| Crystal | Space group | Case | Functional | Calculated VBM–CBM gap [eV] | observed |
|---|---|---|---|---|---|
| Pb<sub>2</sub>AlTaO<sub>6</sub> | #123 | - | HSE06 | 2.55 | - |
| monoclinic copper germanium sulfide | #9 | +1.6% strain along [001], no Poisson relaxation | r²SCAN | 0.37 | unstrained Cu2GeS3 (Cc): band gap = 1.59 eV (exciton photoluminescence) |
| TaV3Si2C2 | P3m1 | on the lattice of TaV3Ga2C2 | HSE06 | 0.00 | - |
| Ga2AlN2P | Imm2 | +2.4% biaxial strain in the (001) plane, other dimensions held | HSE06 | 1.05 | - |
| GeSi2 | P-3m1 | at 1.5 GPa | HSE06 | 1.09 | - |
| Mg<sub>4</sub>SeTe<sub>3</sub> | #121 | (001) plane strained biaxially by +1.6% | PBEsol | 2.08 | - |
| KLi<sub>3</sub>TiS<sub>4</sub> | #215 | - | DD-r²SCANH | 5.24 | - |
| Cs<sub>2</sub>AgRhCl<sub>6</sub> | #164 | (10-10) plane strained biaxially by -2% | mTASK | 1.90 | - |
| InAl<sub>3</sub>O<sub>6</sub> | #8 | - | r²SCAN | 4.01 | - |
| GaPSSe<sub>3</sub> | #1 | - | PBE0 | 3.33 | - |
| BaCaC₄N₄S₄ | C2 | - | HSE06 | 4.70 | - |
| YAgSSe | #35 | uniaxial strain ∥ [010]: +0.75% | r²SCAN | 1.31 | - |
| Mg<sub>5</sub>CdZn<sub>2</sub>O<sub>8</sub> | #123 | at 2.5 GPa | LDA | 0.88 | - |
| Sc<sub>2</sub>PbTiO<sub>6</sub> | #146 | - | vdW-DF3-opt1 | 2.50 | - |
| Hg<sub>6</sub>S<sub>3</sub>Se<sub>2</sub>Te | #160 | - | HSE06 | 0.00 | - |
| CaPdGa2Si | Imm2 | - | rSCAN | 0.00 | - |